Computed values

* GaNiF6 [R-3], spins alternating (10-11) planes: HSE maximum site-projected spin moment 0.894 μB
* NiCa4S6 [R-3c]: PET-OMAD-S (machine-learned potential) G_H 25.76 GPa, Young's modulus (Voigt–Reuss–Hill average) 66.05 GPa, C11 86.43 GPa, C12 39.14 GPa, C13 26.97 GPa, C33 95.98 GPa
* Rh3Cr [Pm-3m], +2% biaxial strain in the (001) plane: r²SCAN total magnetic moment per atom 0.4 Bohr magnetons per atom
* La6GePb2 [Amm2]: mBEEF density of electronic states g(E) within roughly 0.2 eV on either side of the Fermi level 0.793 states/eV per atom
* Cu8SiGe3S12 [P1]: r²SCAN harmonic average of the effective mass of holes over crystal directions 0.538 m_0
* LiI [P63/mmc]: PBEsol+D3(BJ) Debye temperature from elastic constants 220.8 K; vs experimental value: LiI (Fm-3m): Debye temperature 200.5 K (calorimetric, low-temperature heat capacity)
* GeFe2O4 [Fd-3m], -1% biaxial strain in the (111) plane: r²SCAN spin polarization near the Fermi level -98.82 %
* PuCsCO5 [P63/mmc]: r²SCAN (remark: doubtful) minimum optical phonon frequency ω_min at the Γ point (imaginary modes negative) 39.90 1/cm
* ordered HgSe0.375Te0.625 [P3m1]: Stillinger-Weber (force field) C44 14.13 GPa, Hill-averaged Poisson ratio 0.345, longitudinal sound speed in the polycrystalline material 2.850 km s⁻¹, shear sound speed (polycrystalline) 1.386 km s⁻¹, Debye temperature from elastic constants 146.7 K
* PbZrSn2O7 [P21/m]: HSE calculated bandgap energy 3.7 eV
* Mn2CoIn [F-43m], +2.4% biaxial strain in the (001) plane, other dimensions held: GGA-PBEsol (remark: doubtful) density of electronic states g(E) within roughly 0.2 eV on either side of the Fermi level 0.721 states/eV per atom, mean Fermi velocity ⟨v_F⟩ 1.837 10⁵ m/s, spin polarization near the Fermi level -2.80 %, maximum site-projected spin moment 3.235 μB, E(ε) − E(0) 12.37 meV per atom, mean biaxial stress (tension positive) 5.579 GPa
* Mg2BO3F [R-3c]: HSE ΔH_f -2.9 eV/atom